First-principles data

MgSiO3 (C2/m), +1.5% uniaxial strain along [010]
functional: HSE06@PBE
computed smallest valence-to-conduction band gap at the same k-point: 6.411 eV
measured: unstrained MgSiO3 (enstatite, Pbca): band gap 8.8 eV (300 K, normal-incidence specular reflectance)

ordered Ge1.5Si1.5N4 (Pm), [100] axis strained uniaxially by +1.5%
functional: PBEsol
computed smallest valence-to-conduction band gap at the same k-point: 3.258 eV

SiGe5 (I-4m2), under an applied pressure of 4.5 GPa
functional: GW (G0W0@PBE)
computed smallest valence-to-conduction band gap at the same k-point: 0.849 eV

ordered GaTe0.5Se0.5 (P-6m2), under an applied pressure of 3 GPa
functional: PBE0@PBE
computed smallest valence-to-conduction band gap at the same k-point: 1.466 eV
measured: GaTe0.5Se0.5 (alloy, monoclinic, C2/m): band gap 1.8 eV (nanostructure, photoluminescence)